Simulation summary

ordered SnS$_{0.25}$Se$_{1.75}$ (space group No. 6), 2D slab, 1-layer
functional: PBE+D3
calculated E$_g$: 0.7 eV

Al (space group Fm-3m), (111) surface, 14.0 Å film
functional: DFT (LDA)
calculated E$_g$: 0.0 eV
experiment: bulk Al (Fm-3m): band gap 0 eV (a metal, no gap)

ZnTlGaO4 (space group R3m)
functional: HSE06@PBE
calculated E$_g$: 1.8 eV

monoclinic GaAlO3 (space group C2/m), (110) surface, 11.6 Å film
functional: HSE06@PBE
calculated E$_g$: 3.7 eV
experiment: GaAlO3 (alloy, R-3c): band gap 6.45 eV (film, XPS energy-loss onset)

SnGeSSe (space group Pmc21)
functional: HSE06@PBE
calculated E$_g$: 1.0 eV

Mn2AlAs (space group P21), (100) surface, 4.7 Å film
functional: DFT (r2SCAN)
calculated E$_g$: 0.0 eV

TiSi3C4 (space group P3m1), (11-20) surface, 6.3 Å film
functional: DFT (PBEsol)
calculated E$_g$: 1.0 eV

Cu$_3$Ni intermetallic (space group No. 221), (111) facet, 8.2 Å thick layer
functional: DFT (PBE)
calculated E$_g$: 0.0 eV
experiment: bulk Cu0.75Ni0.25 (alloy, Fm-3m): band gap 0 eV (metallic, no gap)

Mo$_2$TaS$_5$Se (space group No. 8)
functional: PBE+D3(BJ)
calculated E$_g$: 0.0 eV

Li$_2$SnN$_2$ (lithium tin nitride) (space group No. 164), (10$\bar{1}$1) facet, 5.1 Å thick layer
functional: revTPSS
calculated E$_g$: 1.1 eV

Hf2SiGeO8 (space group Immm)
functional: PBE0@PBE
calculated E$_g$: 4.1 eV

Be$_3$ZnO$_4$ (beryllium zinc oxide) (space group No. 38), (110) facet, 6.4 Å thick layer
functional: DFT (PBE)
calculated E$_g$: 2.7 eV

NbWMoC$_3$ (niobium tungsten molybdenum carbide) (space group No. 38), (010) facet, 4.4 Å thick layer
functional: DFT (PBEsol)
calculated E$_g$: 0.0 eV

BN (space group F-43m)
functional: RPBE
calculated E$_g$: 4.5 eV
experiment: band gap 6.4 eV (zincblende, 300 K)

Mg3ZnO4 (space group P3m1)
functional: PBE0@PBE
calculated E$_g$: 4.8 eV

SnGe2Si21 (space group Cmm2)
functional: HSE06@PBE
calculated E$_g$: 0.7 eV

ordered Ga$_{0.4}$Al$_{0.6}$Sb (space group No. 160)
functional: DFT (PBE)
calculated E$_g$: 0.4 eV

In$_3$PAs$_2$ (space group No. 156)
functional: hybrid DFT (HSE06)
calculated E$_g$: 0.7 eV
experiment: In3PAs2 (alloy, F-43m): band gap 0.7 eV (0 K, transmission edge and photoluminescence)

L12 PtFe$_3$ (space group No. 221)
functional: vdW-DF-cx
calculated E$_g$: 0.0 eV

Zn$_3$O$_2$S (space group No. 44)
functional: HSE06@PBE
calculated E$_g$: 1.6 eV

CaMgSi (calcium magnesium silicide) (space group No. 62), (010) facet, 8.8 Å thick layer
functional: hybrid DFT (HSE06)
calculated E$_g$: 0.7 eV
experiment: bulk CaMgSi (Pnma): band gap 0.26 eV (photoemission)

HfPtS$_4$ (hafnium platinum sulfide) (space group No. 12), 2D slab, 2 ML
functional: HSE06@PBE
calculated E$_g$: 1.6 eV

SnIn$_4$GeSi$_2$O$_{14}$ (space group No. 8)
functional: DFT (PBEsol)
calculated E$_g$: 2.2 eV

Mg$_7$SiN$_6$ (space group No. 72)
functional: DFT (PBE)
calculated E$_g$: 1.6 eV